Computed values

rock-salt titanium nitride (#225)
functional: B3LYP
remark: without LO-TO splitting
highest optical phonon frequency at Γ: 509 cm⁻¹

AlC₃Ta₄ MAX phase
functional: r2SCANh
remark: without LO-TO splitting
highest optical phonon frequency at Γ: 722 cm⁻¹
experimental value: highest zone-centre phonon 685 cm⁻¹ (α, highest Raman-active mode, E1g, Raman spectroscopy)

B1 potassium iodide
functional: RPBE
remark: without LO-TO splitting
highest optical phonon frequency at Γ: 71 cm⁻¹
experimental value: KI (Fm-3m): highest zone-centre phonon 101 cm⁻¹ (film, far-infrared transmission)

calcium fluoride (#225)
functional: vdW-DF2
remark: without LO-TO splitting
highest optical phonon frequency at Γ: 315 cm⁻¹
experimental value: highest zone-centre phonon 320 cm⁻¹ (fluorite, Raman spectroscopy)